Simulation summary

* SnSi (Pmma): WC density of states within about 0.2 eV of the Fermi level 0.141 states/eV per atom
* FeH4Ni (Cmmm): PBE magnetic moment 0.40 μB per atom
* alpha-cristobalite germanium oxide (P41212), +1.6% equibiaxial strain in (110): HSE06@PBE calculated smallest direct gap 5.298 eV; vs observed: unstrained GeO2 (rutile, P42/mnm): band gap 4.68 eV (10 K, optical absorption)
* C (carbon), 2D form, uniaxial strain εyy = -1%, y in-plane and ⊥ shortest lattice vector: HSE06 (remark: doubtful) work function 4.27 eV